DFT results

According to r2SCAN+D4, Na2SiSeO6 (space group #146) (+2.25% biaxial strain in the (11-20) plane) (remark: without LO-TO splitting) has a highest optical phonon frequency at Γ of 776 cm⁻¹.

According to DFT-PBEsol, Ga3AlP3N (space group #25) has a HV (empirical estimate) of 8.879 GPa, a longitudinal sound speed in the polycrystalline material of 6.605 km s⁻¹, a transverse acoustic velocity vT in polycrystalline form of 3.788 km s⁻¹ and an elastic Debye temperature θD of 483.7 K.

According to DFT-PBEsol, Ga2AlAs2Sb5 (space group #160) has a formation energy from the elements of 0.08 eV/atom.

According to DFT-r2SCAN, Li2O (space group Pnma) (-0.5% uniaxial strain along [010]) has a longest O–neighbour distance in the first coordination sphere of 2.071 angstrom and an average lateral strain of 0.064 %.

According to DFT-PBEsol, Ca2MgO3 (space group #164) has a total (electronic + ionic) dielectric constant of 14.5.

At the DD-RSH-CAM level, Mg2C3 (space group #12) shows a calculated Eg of 2.71 eV.

At the DFT-PBEsol level, Rh4AgLi (space group #47) shows a min. optical phonon freq. at Γ (imag. as negative) of 76.90 cm⁻¹.

At the DFT-r2SCAN level, kesterite Cu2ZnSnSe4 (-1% biaxial strain in the (001) plane) shows a strain energy Es of 1.067 meV/atom and a mean biaxial stress (tension positive) of -0.755 GPa.

According to LAK, TiFeCoSi (space group #216) (+1.5% biaxial strain in the (001) plane, other dimensions held) (remark: doubtful) has a calculated Eg of 0.00 eV.

According to SevenNet-0 (machine-learned potential), AgCuF6 (space group #148) has a single-crystal elastic constant C44 of 22.61 GPa, a Poisson's ratio (Voigt–Reuss–Hill average) of 0.228, a longitudinal sound speed in the polycrystalline material of 3.067 km s⁻¹, a transverse acoustic velocity vT in polycrystalline form of 1.821 km s⁻¹ and an elastic Debye temperature θD of 244.7 K.

At the PET-OMat-S (machine-learned potential) level, RuPd (space group #164) shows a formation energy from the elements of 0.05 eV/atom.

According to DFT-PBEsol, CsBrF2 (space group #58) (at 2 GPa) (remark: without LO-TO splitting) has a highest optical phonon frequency at Γ of 453 cm⁻¹.

According to DFT-PBEsol, Cs3WO3F3 (space group #146) has a total (electronic + ionic) dielectric constant of 9.4.

According to DFT-PBEsol, MnNiIrPt (space group #47) has a net spin moment of 0.89 μB/atom.

According to rVV10, Al2Ge (space group P63/mmc) has a mean atomic volume of 23.3 A^3/atom.

According to DFT-PBEsol, Be2SnGeP4 (space group #82) has a single-crystal elastic constant C33 of 140.6 GPa, a single-crystal elastic constant C44 of 69.63 GPa, a Poisson's ratio (Voigt–Reuss–Hill average) of 0.221, a longitudinal sound speed in the polycrystalline material of 6.511 km s⁻¹, a transverse acoustic velocity vT in polycrystalline form of 3.899 km s⁻¹ and an elastic Debye temperature θD of 486.6 K.

According to HSEsol, Hf5InPt4 (space group #12) has a DOS near EF (about ±0.4 eV) of 0.496 states/eV per atom and a mixing energy relative to Hf3Pt2 and In3Pt2 in the P-3m1 structure of -92.22 meV/atom.

At the DFT (LDA) level, KLiO (space group #216) (on the lattice of LiAgO) shows a min. optical phonon freq. at Γ (imag. as negative) of 272.5 cm⁻¹.

According to DFT-HSE06, rock salt TaC (space group #225) (+1.5% uniaxial strain along [111]) has a mean atomic volume of 11.1 A^3/atom. In the lab, unstrained TaC (Fm-3m) shows a volume of 11.04 Å³/atom (diffraction).

At the SevenNet-l3i5+D3(BJ) (machine-learned potential) level, CdGa2SnO6 (space group #164) shows a single-crystal elastic constant C44 of 43.22 GPa and a Poisson's ratio (Voigt–Reuss–Hill average) of 0.313.

According to DFT-r2SCAN, Au3Al2 (space group #139) has a c-axis resistivity–mean free path product of 24.64 10⁻¹⁶ Ω m².

According to PET-OMat-S (machine-learned potential), KNaHgTe2 (space group I-4m2) (remark: without LO-TO splitting) has a highest optical phonon frequency at Γ of 189 cm⁻¹.

According to DFT-PBEsol, Ga2Al2N3P (space group Cmm2) has a modulus of rigidity (Hill average) of 83.03 GPa, a Young's modulus E in the Hill approximation of 210.4 GPa, a Poisson's ratio (Voigt–Reuss–Hill average) of 0.267, a HV (empirical estimate) of 12.54 GPa and a longitudinal sound speed in the polycrystalline material of 7.827 km s⁻¹.

According to SevenNet-l3i5 (machine-learned potential), Ta2Nb4Mo3W3 (space group #8) has a bulk elastic modulus of 232 GPa.

At the DFT-HSE06 level, HfMgAl2 (space group #123) (on the lattice of HfZnAl2) shows a DOS near EF (about ±0.2 eV) of 0.216 states/eV per atom and an average Fermi velocity of 9.136 10⁵ m/s.

According to PET-OMAD-S (machine-learned potential), Mo3Ru5 (space group #187) has a modulus of rigidity (Hill average) of 108.5 GPa, a Young's modulus E in the Hill approximation of 290.0 GPa, a single-crystal elastic constant C11 of 433.4 GPa, a single-crystal elastic constant C12 of 256.6 GPa, a single-crystal elastic constant C13 of 188.4 GPa and a single-crystal elastic constant C33 of 533.9 GPa.

According to r2SCAN+rVV10, Pt3Rh (space group #187) has a formation energy from the elements of 0.03 eV/atom.

At the DD-RSH-CAM level, Al2GaSb3 (space group #146) shows a calculated Eg^dir of 1.093 eV.

According to PET-OMat-S (machine-learned potential), Y3FeZn2 (space group #123) has a bulk elastic modulus of 45 GPa.

At the B1WC level, GaAl5As6 (space group #115) shows a calculated Eg^dir of 2.147 eV.

At the DFT (LDA) level, AlGaN2 (space group #65) shows a mean atomic volume of 11.1 A^3/atom.

According to HSEsol, Ti2ZnGa (space group #123) has a single-crystal elastic constant C13 of 113.8 GPa, a single-crystal elastic constant C33 of 168.0 GPa, a single-crystal elastic constant C44 of 119.3 GPa, a Poisson's ratio (Voigt–Reuss–Hill average) of 0.316, a longitudinal sound speed in the polycrystalline material of 5.670 km s⁻¹ and a transverse acoustic velocity vT in polycrystalline form of 2.942 km s⁻¹.